DFT results

Within WC, Sr2CdH6 in P-3m1 is found to have a directionally averaged hole effective mass (harmonic mean) of 0.363 m₀. monoclinic Ba2In2O5 in #12 was studied in r²SCAN (remark: doubtful), where its directionally averaged hole effective mass (harmonic mean) equals 1.527 m₀. Within r2SCAN+rVV10, WCl6 in P-31m (on the lattice of TcCl6) is found to have an average nearest-neighbor distance of 2.286 Å and an average distance from the W site to its 6 nearest neighbors of 2.286 Å. Measurements on Cr2P (Imm2) find a volume of 12.10 Å³/atom (diffraction). orthorhombic Cr2P in #62 was studied in GGA-PBEsol, where its V/N equals 11.5 A^3/atom. As measured, unstrained CoFe (phase not stated) has a band gap of 0 eV (metallic, no gap). Within PBEsol+DMFT, B2 CoFe in Pm-3m (+1.6% uniaxial strain along [001], other dimensions held) is found to have a computed band gap E_g of 0.00 eV. TiSnPtTe6 in Cm was studied in MACE-MPA-0 (machine-learned potential), where its E_form equals -0.40 eV per atom. Within r²SCAN, monoclinic TaNb2Ni2Al7 in #8 (P = 4 GPa) is found to have an a of 13.43 Å, a b lattice parameter of 5.352 Å, a lattice parameter c of 4.887 Å, a theoretical density of 6.381 g/cm3, an average nearest-neighbor distance of 2.629 Å and a shortest Ta–X distance (X in the first shell) of 2.681 Å. orthorhombic La3FeO6 in #36 was studied in TASK, where its net magnetic moment μ equals 0.50 μB/atom. In experiments on TiIrGe (Pnma), the band gap is 0 eV (a metal, no gap). orthorhombic TiIrGe in #62 was studied in LAK, where its computed band gap E_g equals 0.00 eV. Within rev-vdW-DF2, α-nitrogen (N) (remark: doubtful: the pseudopotential, basis or grid may have caused an error) is found to have a V/N of 20.8 A^3/atom. Nb (uniaxial strain ∥ [001]: -1%) was studied in BEEF-vdW, where its density of states N(E) averaged over approximately E_F ± 0.2 eV equals 1.600 states/eV per atom, its average band velocity magnitude at E_F equals 5.338 10⁵ m/s, its energy relative to the unstrained structure equals 0.811 meV atom⁻¹ and its axial stress under uniaxial loading (tensile positive) equals -1.414 GPa. Within r2SCAN+rVV10, cubic SiCl4 in #217 (P = 1 GPa) is found to have a directionally averaged hole effective mass (harmonic mean) of 1.652 m₀ and a median energy of optical transitions of 10.80 eV. Pd2TeSe3 in Pc (+0.75% biaxial strain in the (010) plane) was studied in rev-vdW-DF2, where its a equals 6.400 Å, its b lattice parameter equals 6.251 Å, its lattice parameter c equals 6.414 Å, its theoretical density equals 7.473 g/cm3, its average nearest-neighbor distance equals 2.566 Å and its shortest Te–X distance (X in the first shell) equals 2.653 Å. Within PBEsol+SOC, rhombohedral Mg2GdPt9 in #166 (in the unit cell of Mg2GdNi9) is found to have a density of states N(E) averaged over approximately E_F ± 0.4 eV of 0.489 states/eV per atom, a largest local magnetic moment (spin contribution) of 6.685 μB and a magnitude of the largest atomic orbital magnetic moment of 0.057 μB. Within CHGNet 0.3.0+D3(BJ) (machine-learned potential), monoclinic C2H5N7O4 in #14 (P = 1.5 GPa) (remark: doubtful: it relaxed to a cell whose proportions differ from the given one's by over 8%; without LO-TO splitting) is found to have a top zone-centre optical mode of 3255 1/cm. Mg6CuGa2 in P-62m was studied in SevenNet-l3i5 (machine-learned potential) (remark: without LO-TO splitting), where its top zone-centre optical mode equals 221 1/cm. Within rev-vdW-DF2, a sheet of Sn2SeTe is found to have a computed band gap E_g of 0.40 eV. Within DFT-LDA, orthorhombic MoCr5 in #65 is found to have a density of states N(E) averaged over approximately E_F ± 0.2 eV of 0.707 states/eV per atom. Within mBEEF, orthorhombic In2Al2PAs3 in #65 (P = 4 GPa) is found to have a computed band gap E_g of 0.00 eV. cubic Ti4CuTe8 in #216 was studied in GGA-PBEsol, where its density of states N(E) averaged over approximately E_F ± 0.4 eV equals 0.710 states/eV per atom, its polycrystalline shear modulus in the Voigt-Reuss-Hill approximation equals 19.68 GPa, its Young's modulus E in the Hill approximation equals 52.42 GPa, its elastic stiffness c11 equals 78.23 GPa, its elastic stiffness c12 equals 38.89 GPa and its elastic stiffness c44 equals 19.68 GPa. tetragonal Li2SrNb2O7 in #139 ((001)-plane biaxial strain: +1%, cell clamped out of plane) was studied in r²SCAN, where its energy relative to the unstrained structure equals 2.821 meV atom⁻¹ and its mean in-plane normal stress in the tension-positive convention equals 4.223 GPa. Within GGA-PBEsol, Hf3Ta2Co2 in C2/m is found to have a V/N of 17.0 A^3/atom. trigonal W3Si5C8 in #156 was studied in PET-OMAD-S (machine-learned potential), where its V/N equals 11.2 A^3/atom. PdRuF6 in P-3 was studied in optPBE-vdW (remark: doubtful: it includes the strain energy of another functional's geometry), where its configurational energy (R-3 ordering taken as zero) equals 29.48 meV atom⁻¹. Within RPA@r2SCAN, trigonal Ta2MoSiC4 in #156 is found to have an E_form of 0.16 eV per atom. Within HSE, Ga5N2P2Sb in R3m (remark: doubtful: it includes the strain energy of another functional's geometry) is found to have an E_form of -0.10 eV per atom. Within MACE-MPA-0 (machine-learned potential), cubic Sc3AlO in #221 (-1.5% biaxial strain parallel to (111)) is found to have an energy relative to the unstrained structure of 5.236 meV atom⁻¹ and a mean in-plane normal stress in the tension-positive convention of -3.373 GPa. monoclinic Ag2InSbSe4 in #5 was studied in GGA-PBEsol, where its V/N equals 28.7 A^3/atom. Within PBEsol+SOC, tetragonal CoNi2Ga in #123 is found to have a net magnetic moment μ of 0.46 μB/atom. Within HSE, cubic Cs2KCoC6N6 in #225 (remark: doubtful) is found to have a directionally averaged hole effective mass (harmonic mean) of 7.191 m₀. orthorhombic Cs2HfO3 in #63 was studied in DFT-LDA (remark: doubtful: it includes the strain energy of another functional's geometry), where its E_form equals -2.76 eV per atom. Within SevenNet-0+D3(BJ) (machine-learned potential), rhombohedral Y4HfSi3O14 in #166 is found to have a V/N of 10.9 A^3/atom.